According to HSE06@PBE, an isolated sheet of monoclinic Hf₂ZrS₄Se₂ (space group C2/m) (2 layers) has an electron affinity χ of 4.73 eV.

At the PBE level, the (100) surface of orthorhombic WMo (space group Cmmm) (7.9 Å film) shows a mean distance to the closest neighbouring atom of 2.663 Å, a z_max − z_min of the slab's atomic positions of 6.076 Å and a smallest interatomic separation of 2.628 Å.

At the optB88-vdW level, In substituting for Ge in GeS2 (space group Ibam) (under -2.4% of biaxial strain in the (001) plane, 1 in 12) (remark: doubtful) shows a total magnetization of the cell of 0.495 Bohr magnetons and a maximum local spin moment of 0.051 Bohr magnetons.

At the r2SCAN+rVV10 level, trigonal Pt₂STeSe₂ (space group P3m1) (remark: doubtful: it includes the strain energy of another functional's geometry) shows a ΔE_mix vs. P3m1 Pt₂SSe₃ and P3m1 Pt₂STe₃ of 25.53 meV per atom.

According to WC, the point defect Bi_Cd (site 2 of 2) in monoclinic CdAlGaS₄ (space group P2) (1 in 4) (remark: doubtful: it includes the strain energy of another functional's geometry) has an energy of substitution of 2.47 eV.

At the r2SCAN level, rhombohedral In₃Al₂P₂As₃ (space group R3m) shows a volume per atom of 25.1 Å3/atom.

At the PBE level, HfC (space group P63mc) shows an a-axis lattice constant of 3.666 Å and a unit cell dimension c of 10.81 Å.

At the r2SCAN+SOC level, GeSi2C2Sn (space group P3m1) shows an electronic DOS in a window of about ±0.4 eV centered on the Fermi energy of 0.086 states/eV per atom.

At the r2SCAN level, the neutral point defect V_Hf (3-fold site) in rhombohedral Hf₂Mo₂C₃ (space group R3m) (28-atom cell) shows an electronic DOS in a window of about ±0.4 eV centered on the Fermi energy of 0.442 states/eV per atom.

According to PBE, SnGe3Sb4 (space group P-3m1) has an electronic DOS in a window of about ±0.4 eV centered on the Fermi energy of 0.492 states/eV per atom.

According to r2SCAN, tetragonal La₂CuAl₇ (space group P4mm) has an a-axis lattice constant of 4.316 Å and a unit cell dimension c of 10.93 Å.

At the r2SCAN level, the neutral point defect V_Si (5-fold site) in monoclinic zinc metasilicate (ZnSiO₃) (space group Cm) (30-atom cell, from the pure elements) (remark: doubtful: it includes the strain energy of another functional's geometry) shows an E_f of 10.77 eV.

According to AM05, orthorhombic W₂MoSi₆ (space group C222) (remark: doubtful: it includes the strain energy of another functional's geometry) has a formation enthalpy of -0.51 eV per atom.

According to r2SCAN+rVV10, the (010) surface of monoclinic Ga₃AlN₃P (space group Cm) (8.3 Å film) has an E_surf of 1.08 J/m^2.

At the optB88-vdW level, an isolated sheet of monoclinic WReSe₄ (space group Cm) (2 layers) shows a cleavage energy of 0.42 J/m^2.

At the rev-vdW-DF2 level, GeBiSbSe4 (space group R3m) (remark: doubtful) shows an average electron effective mass of 0.17 m0.

At the PBEsol level, the (110) surface of cubic Li₃Cd (space group Fm3̄m) (13.9 Å film) shows an E_surf of 0.65 J/m^2.

According to PBEsol, a (001)-oriented film of nickel monosilicide (NiSi) (about 11 Å thick, with Pd for the outermost Ni) has an E_vac − EF of 4.59 eV.

According to PBEsol, a neutral Fe vacancy in Co3Fe (space group Pm-3m) (32-atom cell) has an electronic DOS in a window of about ±0.4 eV centered on the Fermi energy of 1.214 states/eV per atom, a DOS spin polarization near EF of -46.55 %, a total magnetization of the cell of 56.15 Bohr magnetons and a maximum local spin moment of 2.551 Bohr magnetons.

At the LDA level, La3NbO7 (space group Cmcm) shows a volume per atom of 14.2 Å3/atom. When La3NbO7 (Cmcm) is measured, the volume is 15.01 Å³/atom (diffraction).

At the PBE level, the (100) surface of tetragonal KH₂N (space group P4₂/ncm) (12.4 Å film) (remark: doubtful: it includes the strain energy of another functional's geometry) shows an E_surf of 0.02 J/m^2.

At the PBE+D3(BJ) level, rhombohedral Bi2Se3 (space group R-3m) shows an a-axis lattice constant of 4.145 Å, a unit cell dimension c of 28.43 Å, a ρ_calc of 7.710 g/cc, a mean distance to the closest neighbouring atom of 2.905 Å and a mean interlayer distance of 9.478 Å. When it is measured, a = 4.136, c = 28.615 Å (rhombohedral tetradymite-type, hexagonal setting) and the density is 7.51 g/cm³ (tetradymite).

According to HSE06@PBE, an isolated sheet of monoclinic Ga₂SeS (space group C2/m) (2 layers) has an IP of 6.09 eV.

According to r2SCAN, the (110) surface of Re2AlB2 (space group Cmmm) (5.9 Å film) has a mean distance to the closest neighbouring atom of 2.073 Å, a z_max − z_min of the slab's atomic positions of 4.684 Å and a smallest interatomic separation of 1.758 Å.

At the PET-OMAD-S (machine-learned potential) level, the neutral point defect V_Mo (site 2 of 2) in orthorhombic TaWMo₂Se₈ (space group Pmm2) (24-atom cell, from the pure elements) (remark: doubtful: it includes the strain energy of another functional's geometry) shows an E_f of 5.01 eV.

According to PET-OMat-S (machine-learned potential), ZnSiPAs (space group Cc) (remark: without LO-TO splitting) has a maximum zone-center phonon frequency (no LO-TO splitting) of 461 cm^-1.

At the r2SCAN+D3(BJ)-ATM level, A-type lanthanum(III) oxide shows a calculated bandgap of 4.23 eV. Measurements on La2O3 (P-3m1) find a band gap of 5.5 eV.

According to r2SCAN, the (112̄0) surface of trigonal Cs₂PtC₂ (space group P3̄m1) (5.8 Å film) has an electron affinity χ of 0.31 eV.

According to PBEsol0, trigonal Sc₃In₄GaBAl₃N₁₂ (space group P3) has a calculated widest band gap in the vicinity of the Fermi level of 3.064 eV and a calculated E_LUMO − E_HOMO of 3.064 eV.

According to HSEsol, the (112̄0) surface of ilmenite-type magnesium metasilicate (4.7 Å film) has a calculated bandgap of 5.59 eV. Measurements on bulk MgSiO3 (enstatite, Pbca) find a band gap of 8.8 eV (300 K, normal-incidence specular reflectance).

At the PBEsol level, trigonal Ba₂SrSi₆N₂O₁₂ (space group P3) shows a formation enthalpy of -2.78 eV per atom.

According to PET-OMAD-S (machine-learned potential), the (010) surface of monoclinic Sb₄SeTe₅ (space group C2/m) (6.3 Å film) has an E_surf of 0.45 J/m^2.